Calculated properties

formula & space group & system & theory & computed energy gap [eV] & experiment \\
\hline
Se4 V2 Zr1 & Cm & - & LDA & 0.00 & - \\
La1 P1 Pb1 Se1 & R3m & - & HSE06 & 1.23 & - \\
Al5 Ir4 & P-1 & with the lattice vectors of Ag4Al5 & HSE12s+SOC & 0.00 & - \\
C6 Mo2 Si3 Ta1 & P3m1 & - & N12-SX & 0.00 & - \\
Ca2 Cu1 O3 & Immm & under 10 GPa pressure & HSE06 & 0.00 & Ca2 Cu1 O3 (Immm) at ambient pressure: band gap 1.7 eV (electron spectroscopy) \\
Co4 Nb8 Sb3 Sn1 & Cm & biaxially strained by -1.2% in the (100) plane & BEEF-vdW & 0.00 & - \\
stannite Cu2CdGeSe4 & I-42m & biaxially strained by -1% in the (001) plane & HSE06 & 0.90 & unstrained Cu2CdGeSe4 (tetragonal stannite, I-42m): band gap 1.2 eV (single crystal, 300 K, optical absorption) \\
As1 Bi1 Rb2 Sn2 & P3m1 & - & HSE06 & 0.26 & - \\
B5H9 & I4mm & - & LDA & 5.24 & - \\
Al1 Se2 & P-1 & - & r2SCAN+D3(BJ) & 1.27 & - \\
ordered Cd0.6Hg0.4Se & R3m & - & HSE06 & 0.58 & - \\
NiTa2Se6 & C2/m & - & HSE06 & 0.00 & - \\